Calculated properties

We ran PBEsol on body-centered cubic lithium (under biaxial strain of -2.25% in the (111) plane, other dimensions fixed) and found that its resistivity times mean free path, ρλ (in the basal plane) is 9.090 10⁻¹⁶ Ω m², its resistivity times mean free path, ρλ (along c) is 9.215 10⁻¹⁶ Ω m², its energy relative to the unstrained cell is 2.103 meV/atom and its mean in-plane stress, positive in tension is -0.808 GPa.
We ran PET-OMAD-S (machine-learned potential) on otavite (CdCO3) (R-3c) (at 12 GPa) and found that its volume is 10.3 Å³ per atom. Experimentally, CdCO3 (R-3c) at ambient pressure has a volume of 11.39 Å³/atom (diffraction).
We ran HSE06 on trigonal ScYGaN3 (P3m1) and found that its calculated smallest direct gap is 2.956 eV.
When rhombohedral BAlN2 (R-3m) is calculated with LDA, the volume is 6.6 Å³ per atom.
We ran PBE+D3 on GeSiC2 (P-6m2) (+0.75% shear strain between [11-20] and [0001]) and found that its energy relative to the unstrained cell is 0.013 meV/atom and its shear stress is 0.039 GPa.
When cubic sodium (Na) (Im-3m) is calculated with PBEsol+SOC, the volume is 36.3 Å³ per atom. When Na (Im-3m) is measured, the volume is 39.49 Å³/atom (293 K, diffraction).
We ran PET-OMat-S+D3(BJ) (machine-learned potential) on NiSi3P4 (I-42m) (-3% biaxial strain in the (001) plane) and found that its energy relative to the unstrained cell is 13.65 meV/atom and its mean in-plane stress, positive in tension is -4.424 GPa.
We ran PBE on stishovite (silica) (uniaxially strained by +2% along [100]) and found that its calculated band gap is 5.43 eV. As measured, unstrained SiO2 (P42/mnm) has an optical gap of 8.75 eV (single crystal, 290 K, optical absorption threshold).
We ran GLLB-SC on zinc oxide (ZnO) (+0.8% equibiaxial strain in (0001)) and found that its electron effective mass is 0.23 electron masses. When unstrained ZnO (wurtzite, P63mc) is measured, the electron mass is 0.23 m_e (band mass, high-frequency limit, cyclotron resonance).
We ran PBEsol on LiAu5 (F-43m) and found that its density of states within about 0.2 eV of the Fermi level is 0.199 states/eV per atom, its shear modulus (Hill average) is 33.26 GPa, its Young's modulus (Hill average) is 91.41 GPa, its elastic constant C11 is 146.7 GPa, its elastic constant C12 is 108.4 GPa and its elastic constant C44 is 48.13 GPa.
When copper (Cu) (+0.75% equibiaxial strain in (001)) is calculated with PBE, the calculated band gap is 0.00 eV. Measurements on unstrained Cu (Fm-3m) find a band gap of 0 eV (a metal, no gap).
We ran PBEsol+D3 on H2CdO2 (P-3m1) (+2% biaxial strain in the (0001) plane, other dimensions held) and found that its energy relative to the unstrained cell is 4.517 meV/atom and its mean in-plane stress, positive in tension is 3.788 GPa.
We ran PBEsol on Cu2O (Pn-3m) (+1% uniaxial strain along [001]) (remark: without LO-TO splitting) and found that its highest zone-center phonon is 657 cm⁻¹. As measured, unstrained Cu2O (Pn-3m) has a highest zone-centre phonon of 79 meV, or 637 cm⁻¹ (Γ4- (Γ15-) mode).
We ran revPBE on trigonal HfSiC2 (P3m1) (-0.8% equibiaxial strain in (0001)) and found that its hole mass (harmonic mean over directions) is 0.700 m_e, its energy relative to the unstrained cell is 1.405 meV/atom and its mean in-plane stress, positive in tension is -2.035 GPa.
We ran PBEsol on aluminum arsenide (AlAs) (+1.6% equibiaxial strain in (111)) (remark: without LO-TO splitting) and found that its highest zone-center phonon is 349 cm⁻¹. In experiments on unstrained AlAs (zinc blende, F-43m), the highest zone-centre phonon is 363 cm⁻¹ (Raman).
We ran LDA on trigonal TaAl (P-3m1) and found that its volume is 16.5 Å³ per atom.